## Al7Ga2P3As6 [Cm]
r2SCAN meta-GGA results
hole eff. mass (directional harmonic avg.): 0.269 mₑ

## (1 0 0)-oriented tetragonal RuCuAl4 surface [#97], slab thickness = 5.9 Å
PET-OMat-S (machine-learned potential) results
γ_surf: 1.56 J m⁻²

## monoclinic NbOBrI [#5], atomically thin sheet, 1L
HSE06@PBE results
calculated energy band gap: 1.64 eV

## NaMnF4 [P21/c], (001) surface, 11.2 Å film
DFT (PBE) results
net spin moment: 0.67 Bohr magnetons per atom

## InGaPAs [Cm], (010) surface, 4.1 Å film
PBE+D3 results
ionisation energy: 5.60 eV

## millerite (nickel monosulfide), (11-20) surface plane, slab thickness = 4.7 Å
r2SCAN meta-GGA results
γ_surf: 0.77 J m⁻²

## (11-20)-oriented rhombohedral GaAl4PAs4 surface [#160], slab thickness = 8.0 Å
DFT (PBE) results
ionisation energy: 5.34 eV

## Ca3SiO [Imma]
PBE+D3(BJ) results
cell volume per atom: 20.6 Å3/atom
observed: Ca3SiO (Pnma): volume 20.98 Å³/atom (diffraction)

## W2MoS5Se [Cm]
GLLB-SC results
hole eff. mass (directional harmonic avg.): 0.757 mₑ

## cubic hafnium orthosilicate (HfSiO4) [#216], Al_{Hf} center, substituted fraction x = 1/4
DFT (PBE) results
calculated widest band gap in the vicinity of the Fermi level: 4.811 eV
calculated electronic gap between occupied and empty levels: 0.000 eV
observed: undoped HfSiO4 (amorphous): band gap 6.0 eV

## trigonal InAlNSb [#156], Sb_{Al}[0] center, supercell size: 36 atoms
DFT (PBEsol) results
mean outward relaxation of the nearest neighbours around the defect: -0.080 Å
largest displacement magnitude among host-lattice atoms: 0.312 Å

## (0 1 0)-oriented 2-manganese tetraphosphide surface [#2], slab thickness = 5.4 Å
MACE-MPA-0 (machine-learned potential) results
γ_surf: 0.78 J m⁻²